Calculated properties

DD-r2SCANH gives neutral antisite C on the I sublattice in Ba2CN2I2 (space group C2/m, No. 12) (28-atom host supercell) a calculated maximum bandgap in the neighbourhood of the Fermi energy of 4.935 eV, a calculated gap between the highest occupied and lowest unoccupied levels of 4.935 eV and a net μ_spin per cell of 3 Bohr magnetons.
mBJ gives vanadium on the Mo site in Al2MoO6 (space group P4_2/mnm, No. 136) (1 of 4 replaced) a calculated maximum bandgap in the neighbourhood of the Fermi energy of 1.579 eV and a calculated gap between the highest occupied and lowest unoccupied levels of 0.000 eV.
HSE06 gives a neutral missing In atom (site 2 of 5) in ordered In0.625Al0.375As (space group Pm, No. 6) (32-atom host supercell) (remark: doubtful: the moment doesn't fit the electron count, so bands are partly filled on this k-mesh) a calculated maximum bandgap in the neighbourhood of the Fermi energy of 0.457 eV, a calculated gap between the highest occupied and lowest unoccupied levels of 0.000 eV, a net μ_spin per cell of 1.5 Bohr magnetons and a largest atomic spin magnetic moment of 0.332 Bohr magnetons.
HSE06 predicts that Pb on the Mg site in chalcopyrite magnesium silicon arsenide (1 of 10 replaced) has a calculated maximum bandgap in the neighbourhood of the Fermi energy of 0.725 eV and a calculated gap between the highest occupied and lowest unoccupied levels of 0.690 eV. In the lab, undoped MgSiAs2 (I-42d) shows a band gap of 1.83 eV.
PBEsol gives Na2TaBiO6 (space group R3, No. 146) a calculated maximum bandgap in the neighbourhood of the Fermi energy of 1.251 eV and a calculated gap between the highest occupied and lowest unoccupied levels of 1.251 eV.
HISS predicts that NiAs-type MgTe (space group P63/mmc) has a calculated maximum bandgap in the neighbourhood of the Fermi energy of 1.780 eV and a calculated gap between the highest occupied and lowest unoccupied levels of 1.780 eV. In experiments on MgTe (phase not stated), the band gap is 3.5 eV (approximate value).
HSE06 gives a neutral O self-interstitial in double perovskite Ca2MnWO6 (40-atom host supercell) (remark: not the ground state) a calculated maximum bandgap in the neighbourhood of the Fermi energy of 1.394 eV, a calculated gap between the highest occupied and lowest unoccupied levels of 1.394 eV, a net μ_spin per cell of 18 Bohr magnetons and a largest atomic spin magnetic moment of 4.411 Bohr magnetons.
HSE06 predicts that In substituting for Sn in CdSnO3 (space group P21/m) (1 in 6) has a calculated maximum bandgap in the neighbourhood of the Fermi energy of 1.798 eV, a calculated gap between the highest occupied and lowest unoccupied levels of 0.451 eV, a net μ_spin per cell of 1 Bohr magnetons and a largest atomic spin magnetic moment of 0.280 Bohr magnetons. Experiment gives undoped CdSnO3 (perovskite) a band gap of 3.0 eV.
HSE12s predicts that Cu on the Ta site in M-yttrium tantalate (space group C2/c, No. 15) (Cu doping level: 12.5%) (remark: doubtful: a hybrid seldom loses a moment, so this one has probably kept a false state from its start) has a calculated maximum bandgap in the neighbourhood of the Fermi energy of 2.690 eV, a calculated gap between the highest occupied and lowest unoccupied levels of 2.539 eV, a net μ_spin per cell of 0.000 Bohr magnetons and a largest atomic spin magnetic moment of 1.146 Bohr magnetons. As measured, undoped YTaO4 (C2/c) has an optical gap of 5.0 eV (single crystal, absorption edge from Tauc plots of polarized transmittance).
HSE06 gives Pt on the Cu site in stannite Cu2HgGeS4 (1 of 8 replaced) a calculated maximum bandgap in the neighbourhood of the Fermi energy of 0.455 eV and a calculated gap between the highest occupied and lowest unoccupied levels of 0.000 eV. In the lab, undoped Cu2HgGeS4 (high-temperature orthorhombic, Pmn21) shows a band gap of 1.6 eV.
r2SCANh predicts that Te on the Hf site in HfO2 (hafnium oxide) (space group P4_2/nmc, No. 137) (1 of 16 replaced) has a calculated maximum bandgap in the neighbourhood of the Fermi energy of 4.498 eV and a calculated gap between the highest occupied and lowest unoccupied levels of 4.498 eV. In the lab, HfO2 (phase not stated) shows a band gap of 6.0 eV (gate dielectric).
GW (G0W0 from r2SCAN) predicts that In substituting for B in BN (space group F-43m) (1 in 27) has a calculated maximum bandgap in the neighbourhood of the Fermi energy of 5.566 eV and a calculated gap between the highest occupied and lowest unoccupied levels of 5.566 eV. Measurements on undoped BN (zincblende, F-43m) find a band gap of 6.22 eV.
AM05 predicts that Ge substituting for As in InAl2As2Sb (space group I-4m2) (1 in 10) has a calculated maximum bandgap in the neighbourhood of the Fermi energy of 0.637 eV and a calculated gap between the highest occupied and lowest unoccupied levels of 0.000 eV.
r2SCAN predicts that Al on the Si site (4-fold site) in a sheet of Si2Te3 (silicon telluride) (1 of 16 replaced) has a calculated maximum bandgap in the neighbourhood of the Fermi energy of 0.245 eV and a calculated gap between the highest occupied and lowest unoccupied levels of 0.000 eV.
HSE06 gives NaCrSe2 (space group P-3m1, No. 164) a calculated maximum bandgap in the neighbourhood of the Fermi energy of 1.421 eV, a calculated gap between the highest occupied and lowest unoccupied levels of 1.421 eV and a largest atomic spin magnetic moment of 3.166 Bohr magnetons. Measurements on NaCrSe2 (R-3m) find an ordered moment of 2.36 μB (for Cr, powder neutron diffraction).
HSE12s predicts that Mo3SnS5Se3 (space group P3m1, No. 156) has a calculated maximum bandgap in the neighbourhood of the Fermi energy of 0.280 eV and a calculated gap between the highest occupied and lowest unoccupied levels of 0.280 eV.
r2SCANh predicts that Ta2O5 (space group Cmmm) has a calculated maximum bandgap in the neighbourhood of the Fermi energy of 3.444 eV and a calculated gap between the highest occupied and lowest unoccupied levels of 3.444 eV. Measurements on Ta2O5 (phase not stated) find a band gap of 4.2 eV (300 K).
optB88-vdW gives ordered PbS0.5Se0.5 (space group P4mm, No. 99) a calculated maximum bandgap in the neighbourhood of the Fermi energy of 0.497 eV and a calculated gap between the highest occupied and lowest unoccupied levels of 0.497 eV. Experimentally, PbS0.5Se0.5 (alloy, Fm-3m) has a band gap of 0.33 eV (300 K).
rVV10 gives ordered SnS1.8Se0.2 (space group P3m1, No. 156) a calculated maximum bandgap in the neighbourhood of the Fermi energy of 0.642 eV and a calculated gap between the highest occupied and lowest unoccupied levels of 0.642 eV.
HSE06 predicts that tetragonal barium tungstate has a calculated maximum bandgap in the neighbourhood of the Fermi energy of 6.277 eV and a calculated gap between the highest occupied and lowest unoccupied levels of 6.277 eV.
SCAN0 gives Be on the Ni site in γ-nickel orthosilicate (Be doping level: 12.5%) a calculated maximum bandgap in the neighbourhood of the Fermi energy of 6.393 eV, a calculated gap between the highest occupied and lowest unoccupied levels of 6.393 eV, a net μ_spin per cell of 14 Bohr magnetons and a largest atomic spin magnetic moment of 1.760 Bohr magnetons.
r2SCAN+D3(BJ) predicts that beta-tellurium trioxide has a calculated maximum bandgap in the neighbourhood of the Fermi energy of 2.034 eV and a calculated gap between the highest occupied and lowest unoccupied levels of 2.034 eV. Experiment gives it a band gap of 3.1 eV (reanalysis of a published diffuse reflectance spectrum).
HSE06 gives In2GaAlN4 (space group Amm2, No. 38) a calculated maximum bandgap in the neighbourhood of the Fermi energy of 1.803 eV and a calculated gap between the highest occupied and lowest unoccupied levels of 1.803 eV.
GW (G0W0 from r2SCAN) predicts that C on the S site (site 3 of 3) in wurtzite-stannite Cu2HgSiS4 (C doping level: 6.25%) (remark: doubtful) has a calculated maximum bandgap in the neighbourhood of the Fermi energy of 0.712 eV and a calculated gap between the highest occupied and lowest unoccupied levels of 0.712 eV.
revPBE0 predicts that Mn substituting for Mo in alpha-MoO3 (space group Pnma) (12.5% Mn) has a calculated maximum bandgap in the neighbourhood of the Fermi energy of 2.602 eV, a calculated gap between the highest occupied and lowest unoccupied levels of 2.602 eV, a net μ_spin per cell of 1 Bohr magnetons and a largest atomic spin magnetic moment of 1.084 Bohr magnetons. Measurements on undoped MoO3 (orthorhombic alpha-MoO3, Pnma) find a band gap of 3.2 eV.
r2SCAN-L predicts that Zn2GeSi2O8 (space group C2/m, No. 12) has a calculated maximum bandgap in the neighbourhood of the Fermi energy of 3.067 eV and a calculated gap between the highest occupied and lowest unoccupied levels of 3.067 eV.
PBEsol predicts that ScO2 (scandium dioxide) (space group C2/m, No. 12) has a calculated maximum bandgap in the neighbourhood of the Fermi energy of 3.404 eV and a calculated gap between the highest occupied and lowest unoccupied levels of 3.404 eV.
HSE06 predicts that C on a lattice site (site 6 of 9) in Si (silicon) (space group P2_1/m, No. 11) (1 of 36 replaced) has a calculated maximum bandgap in the neighbourhood of the Fermi energy of 1.043 eV and a calculated gap between the highest occupied and lowest unoccupied levels of 1.043 eV. In the lab, Si (Fd-3m) shows a band gap of 1.14 eV (undoped).
HSE06 predicts that CsScCdCl6 (space group P312, No. 149) has a calculated maximum bandgap in the neighbourhood of the Fermi energy of 5.185 eV and a calculated gap between the highest occupied and lowest unoccupied levels of 5.185 eV.
HSE06 gives a neutral missing Br atom in SnClBr (space group Pnma, No. 62) (24-atom host supercell) a calculated maximum bandgap in the neighbourhood of the Fermi energy of 1.769 eV, a calculated gap between the highest occupied and lowest unoccupied levels of 0.964 eV, a net μ_spin per cell of 1 Bohr magnetons and a largest atomic spin magnetic moment of 0.142 Bohr magnetons.
HISS gives Cd on the In site in ordered In0.5Ga0.5F3 (space group R-3, No. 148) (1 of 4 replaced) a calculated maximum bandgap in the neighbourhood of the Fermi energy of 6.842 eV, a calculated gap between the highest occupied and lowest unoccupied levels of 0.000 eV, a net μ_spin per cell of 1 Bohr magnetons and a largest atomic spin magnetic moment of 0.215 Bohr magnetons.
HSE06 predicts that a neutral missing Si atom (6-fold site) in HfGe3Si2N8 (space group R3m, No. 160) (28-atom host supercell) (remark: doubtful: a hybrid seldom loses a moment, so this one has probably kept a false state from its start) has a calculated maximum bandgap in the neighbourhood of the Fermi energy of 1.527 eV, a calculated gap between the highest occupied and lowest unoccupied levels of 0.695 eV, a net μ_spin per cell of 0.000 Bohr magnetons and a largest atomic spin magnetic moment of 0.431 Bohr magnetons.